Computed values

HSE06 gives tetragonal CsLi2Cl3 [P-4m2] a calculated least direct gap of 7.01 eV. r²SCAN+rVV10 predicts that monoclinic Tl2SeO3 [Cm] has a bulk modulus of 24 GPa. r2SCAN predicts that rhombohedral Mg5I2O12 [R-3] has a volume of 11 Å³/atom. r2SCAN predicts that Ba2CrNbO6 [Fm-3m] has a magnetisation of 0.00 T. r²SCAN+rVV10 gives orthorhombic NaMg3InTe5 [C2221] a formation energy of -0.9 eV/atom. r2SCAN gives KCuMnF6 [P2/m] a density of 3.60 g/cm³, an energy above competing phases of 40 meV/atom and a cohesive energy of 4.05 eV/atom. HSE06 predicts that monoclinic Ga2Cr3O8 [C2/m] has a net magnetic moment of 0.0 μB/atom. r2SCAN predicts that rhombohedral Ba3Er4O9 [R32] has a density of 7.68 g/cm³ and an energy above competing phases of 9 meV/atom. PBE predicts that MnFe4Si3 [Im-3m] has a largest atomic moment of 2.48 μB, a magnetisation of 0.41 T, a size of the spin polarisation at Fermi level of 100 % and a lead of parallel spins over the best other order of 78 meV per magnetic atom. In the lab, MnFe4Si3 (alloy, P63/mcm) shows a saturation moment per atom of 0.9523 μB (20 K, vibrating-sample magnetometry). r²SCAN+U+rVV10 predicts that monoclinic Tl3CrBr4Cl [C2/c] has a volume of 30 Å³/atom. r²SCAN+U gives wolframite-type MnMoO4 [P2/c] a lesser of the donor's d share of the valence edge and the acceptor's d share of the conduction edge of 49 %. r²SCAN with spin-orbit coupling predicts that trigonal BiTeI [P3m1] has a Rashba coefficient of the conduction edge in r2SCAN of 3.15 eV Å, a share of the conduction edge's spins on one axis in r2SCAN of 50 %, an overall share of the conduction edge's spins on one axis in r2SCAN of 50 % and a valley splitting of the valence edge in r2SCAN of 0.000 meV.